3R-molybdenum ditelluride [R3m, No. 160] by rVV10 => lattice constant a 3.605 Å, lattice constant c 21.32 Å, density 7.293 g/cm³, mean distance to the nearest neighbour 2.765 Å, mean spacing of the layers 7.106 Å; vs expt.: MoTe2 (hexagonal, P63/mmc): density = 7.7 g/cm³ (298 K)
hexagonal sodium antimonide, (0001) slab, film thickness 14.2 Å by HSE06 hybrid DFT => calculated smallest direct gap 1.116 eV; vs expt.: Na3Sb (hexagonal, P63/mmc): band gap = 1.1 eV (n-type photocathode)
Ga2ScN3 [P63mc, No. 186], Si on the N site (SiN) (next to 3 Ga and 1 Sc), substituted fraction x = 1/24 by DFT (PBE) (remark: doubtful) => calculated widest gap near the Fermi level 0.225 eV
AuInTe2 [P3m1, No. 156] by DFT (PBEsol) => lowest optical phonon at the zone centre (negative if imaginary) 21.07 cm⁻¹
Pb2CGe [R3m, No. 160], (11-20) slab, film thickness 6.1 Å by DFT (PBEsol) => mean distance to the nearest neighbour 2.184 Å, distance between the film's outermost nuclei 5.424 Å, shortest distance between two atoms 1.305 Å
InAl4P3As2 [R3m, No. 160], (11-20) slab, film thickness 6.0 Å by r²SCAN+rVV10 => ionization energy 5.68 eV
Ta2NbC3 [C2/m, No. 12], (100) slab, film thickness 20.0 Å by r2SCAN meta-GGA => density of states within about 0.2 eV of the Fermi level 0.266 states/eV per atom
NbSiC2 [R3m, No. 160], (11-20) slab, film thickness 9.6 Å by PET-MAD-S 1.6 (machine-learned potential) => surface energy 2.03 J/m²
Sc2BiSbSe4Te2 [Cm, No. 8] by PBE+D3(BJ) => hole mass (harmonic mean over directions) 0.212 m_e
PbSeO3 (lead selenite) [P21/m, No. 11] by DFT-LDA => formation energy -1.08 eV per atom; vs expt.: formation enthalpy = -127.3 kcal/mol (298 K)
Ti3Co4Al5 [Pm, No. 6], neutral Al-on-Ti antisite (AlTi) (site 2 of 3), 24-atom simulation cell by r2SCAN meta-GGA => density of states within about 0.4 eV of the Fermi level 0.622 states/eV per atom
GaAl4N5 [R3m], Sn substituting for Ga, 1 in 4 by r2SCAN meta-GGA (remark: doubtful: it includes the strain energy of another functional's geometry) => substitution energy 3.88 eV
alpha-lead dioxide [Pbcn, No. 60], (100) slab, film thickness 5.1 Å by DFT (PBEsol) => ionization energy 7.46 eV
hexagonal yttrium oxide [P-3m1, No. 164] by DFT (PBEsol) => calculated smallest direct gap 4.532 eV; vs expt.: Y2O3 (cubic, Ia-3): band gap = 5.6 eV
Ti2AlN MAX phase, neutral H at an interstitial site (H_{i}), 32 atoms per supercell, pure elements as reference by DFT (PBE) => formation energy 0.11 eV
ordered Mg0.5Zn0.5Se [P63mc, No. 186] by DFT (PBE) (remark: without LO-TO splitting) => highest zone-center phonon 316 cm⁻¹
Ni2GeSi [Pmc21], (010) surface, 11.2 Å film by DFT (PBEsol) (remark: doubtful) => density of states at the Fermi level 0.579 states/eV per atom
kesterite CNTSe, Al on the Sn site (AlSn), substituted fraction x = 1/4 by PET-OMat-S (machine-learned potential) => substitution energy -0.95 eV
tetragonal iron telluride, sheet, 3-layer-thick film by rev-vdW-DF2 => work function 4.53 eV; vs expt.: FeTe (P4/nmm): work function = 4.43 eV (film, 10 layers, (001) face, UPS)
TiIr2Al [P4/mmm, No. 123], neutral O at an interstitial site (O_{i}), 32 atoms per supercell, pure elements as reference by DFT (PBE) => formation energy -0.15 eV
Cd2HgSTe2 [Imm2, No. 44] by r2SCAN meta-GGA => lattice constant a 4.510 Å, lattice constant b 4.511 Å, lattice constant c 18.83 Å, density 6.179 g/cm³, mean distance to the nearest neighbour 2.712 Å, shortest distance between two atoms 2.597 Å
ordered AlP0.75Sb0.25 [R3m, No. 160], Ge on the P site (GeP) (site 1 of 3), substituted fraction x = 1/12 by DFT (PBEsol) (remark: doubtful: the moment doesn't fit the electron count, so bands are partly filled on this k-mesh) => net spin moment of the cell 0.553 μB, largest spin moment on one atom 0.052 μB
anti-ThCr2Si2-type La2BiO2, (101) slab, film thickness 7.7 Å by DFT (PBEsol) => density of states within about 0.2 eV of the Fermi level 0.336 states/eV per atom
AlBAs2 [R3m, No. 160] by DFT (PBE) => volume 18.7 Å³ per atom
Rh3Pb2Se2 [R-3m, No. 166], neutral Rh-on-Pb antisite (RhPb) (6-fold site), 28-atom simulation cell by r2SCAN meta-GGA => density of states within about 0.4 eV of the Fermi level 0.466 states/eV per atom
NiAl [R-3m], neutral Al vacancy, under +1.6% of biaxial strain in the (0001) plane ({111} on the underlying cubic axes), 32-atom cell by rev-vdW-DF2 => density of states within about 0.4 eV of the Fermi level 0.554 states/eV per atom
Ru2CoNi [Pmmm, No. 47], Fe on the Ru site (FeRu), 25% Fe-doped by DFT (PBEsol) => lattice constant a 2.538 Å, lattice constant b 3.599 Å, lattice constant c 5.060 Å, mean distance from the doped site to its 12 nearest neighbours 2.532 Å, change in volume per atom -2.639 %
TiNbMo2 [Imm2, No. 44], (010) slab, film thickness 8.8 Å by MACE-MPA-0 (machine-learned potential) => surface energy 2.42 J/m²
O1-CoO2 [P-3m1], sheet, 2 layers by r²SCAN+D3(BJ) => cleavage energy 0.38 J/m²
Cd2HgS2Se [Cm, No. 8], (010) slab, film thickness 4.1 Å by HSE06@PBE => ionization energy 6.35 eV
Ge2PbC3 [P3m1, No. 156], P on the Pb site (PPb), substituted fraction x = 1/4 by DFT (PBEsol) (remark: doubtful) => lattice constant c 10.93 Å
RuCoSi2 [P4/mmm, No. 123] by PET-OMat-S (machine-learned potential) => formation energy -0.50 eV per atom